First-principles data

- V2Pd9Bi (P4/mmm): r2SCAN atomic volume 15.5 A^3/atom
- Na4U3RuN8 (R-3m): r2SCAN atomic volume 13.8 A^3/atom
- K4LiPu3O12 (Im-3m, cubic): r2SCAN atomic volume 15.1 A^3/atom
- antiferrodistortive europium titanate: r2SCAN atomic volume 11.8 A^3/atom [measured: EuTiO3 (Pm-3m): volume 11.91 Å³/atom (diffraction)]